{"compound": "InSbCl6", "space_group": "No. 149", "method": "HSE06+D3", "volume [Å³ per atom]": 30}
{"compound": "Ba2IrZnO6", "space_group": "No. 225", "system": "biaxially strained by +2% in the (001) plane", "method": "DFT-r2SCAN", "remark": "not the ground state", "density [g/cm³]": 7.723, "mean distance to the nearest neighbour [Å]": 2.136, "shortest distance from O to its first shell of neighbours [Å]": 1.938, "longest distance from O to its first shell of neighbours [Å]": 2.180, "strain normal to the (001) plane [%]": -2.123}
{"compound": "MgZn7S8", "space_group": "No. 156", "method": "DFT-PBEsol", "electron effective mass [electron masses]": 0.18}
{"compound": "Mg3CdO4", "space_group": "No. 187", "method": "DFT (LDA)", "volume [Å³ per atom]": 12}
{"compound": "CsSnF2Br", "space_group": "No. 8", "system": "+0.75% [010] uniaxial strain", "method": "PBEsol+D3(BJ)", "calculated band gap [eV]": 3.1}
{"compound": "RbCsMgBr4", "space_group": "No. 107", "method": "HSE06+BSE", "binding energy of the lowest direct exciton [eV]": 0.689, "energy of the lowest bright exciton [eV]": 4.460, "refractive index at 589 nm with excitons": 1.885}
{"compound": "SiC", "space_group": "No. 24", "system": "15 GPa", "method": "non-SCC DFTB (tight binding)", "volume [Å³ per atom]": 11, "measured": "SiC (R3m) at ambient pressure: volume 10.33 Å³/atom (diffraction)"}
{"compound": "BaSrTa2N2O4", "space_group": "I4mm", "method": "DFT-r2SCAN", "formation energy [eV per atom]": -2.6}